[MS-PBEl] MgNScZr2 (P4/mmm, #123): volume = 19 Å³ per atom
[DFT (PBEsol)] AlRu2Ta (I-4m2, #119): lowest optical phonon at the zone centre (negative if imaginary) = 138.8 cm⁻¹
[DFT-LDA] Ba2OSnSr (P4/mmm, #123): elastic Debye temperature = 250.9 K
[DFT (PBEsol)] ideal beta-cristobalite GeO2 (Fd-3m): volume = 21 Å³ per atom [experimental value: GeO2 (P42/mnm): volume 9.23 Å³/atom (diffraction)]
[DFT (r2SCAN)] ordered Hf0.5Zr0.5O2 (I-4m2, #119) (remark: doubtful: two programs disagree under PBEsol): longest distance from Hf to its first shell of neighbours = 2.115 Å
[PET-OMat-S (machine-learned potential)] Ca2RhGaN (P4/mmm): shear modulus (Hill average) = 35.09 GPa, Young's modulus (Hill average) = 90.54 GPa, elastic constant C11 = 115.4 GPa, elastic constant C12 = 13.91 GPa, elastic constant C13 = 47.01 GPa, elastic constant C33 = 276.5 GPa
[MACE-MPA-0 (machine-learned potential)] TaMo2Si6 (C222) (remark: without LO-TO splitting): highest zone-center phonon frequency = 406 cm⁻¹
[rVV10] TiZrVSe6 (R3), on the lattice of TiZrSnSe6: net magnetic moment = 0.1 μB per atom
[TASK] CdO3Sr2 (Immm, #71): computed smallest direct gap = 2.046 eV
[PET-OMAD-S (machine-learned potential)] Ba4BiOP (I4mm, #107): volume = 34 Å³ per atom
[LDA+U] SrV2PdS8 (P-3) (remark: doubtful): mean electronic relative permittivity = 17.20, long-wavelength refractive index (mean over directions) = 4.148
[DD-r2SCANH] ordered Mg0.4Zn0.6Se (R3m, #160): computed band gap = 3.2 eV
[PBEsol+DMFT] tetragonal copper nitroprusside (C5CuFeN6O), -1.2% biaxial strain parallel to (001): largest lasting moment of a d shell in the paramagnet = 0.732 μB, largest instantaneous moment of a d shell = 1.520 μB
[PET-OMat-S (machine-learned potential)] AlF6Ir (R-3, #148) (remark: without LO-TO splitting): highest zone-center phonon frequency = 641 cm⁻¹
[hybrid DFT (HSE06)] FLi3O4S (P-43m, #215): computed band gap = 8.4 eV
[BEEF-vdW] PtN2O2 (R-3m), +1.5% biaxial strain in the (0001) plane: energy relative to the unstrained cell = 3.987 meV/atom, mean in-plane stress, positive in tension = 3.010 GPa
[MACE-MPA-0 (machine-learned potential)] Al3Mn4Si (P4/mmm, #123), +1.5% biaxial strain parallel to (001) (remark: without LO-TO splitting): highest zone-center phonon frequency = 274 cm⁻¹
[HSE12s] AlCu2Ru (F-43m, #216): elastic constant C44 = 111.8 GPa, Poisson's ratio (Hill average) = 0.324
[r2SCAN+rVV10] MnCoNiAl (F-43m): density of states within about 0.2 eV of the Fermi level = 0.201 states/eV per atom, mean Fermi velocity = 8.046 10⁵ m/s, spin polarisation near the Fermi level = 97.30 %, largest spin moment on one atom = 3.410 μB
[vdW-DF3-opt2] AgBa2O4 (I4/mmm, #139) (remark: doubtful: the average over energy may be far from the value at the Fermi level itself, and can even change the other way): density of states within about 0.2 eV of the Fermi level = 0.207 states/eV per atom
[DFT (r2SCAN)] CsMg2Cd2Bi3 (P4mm): formation energy = -0.3 eV per atom
[DFT (PBEsol)] Au4HfMn (C2/m, #12): volume = 17 Å³ per atom
[r2SCAN+rVV10] Ga2Se2Te (R-3m, #166), +1% biaxial strain parallel to (0001): volume = 24 Å³ per atom [experimental value: unstrained Ga2Se2Te (I41md): volume 28.26 Å³/atom (diffraction)]
[DFT (PBEsol)] AgHfPd2 (P4/mmm, #123): formation energy = -0.6 eV per atom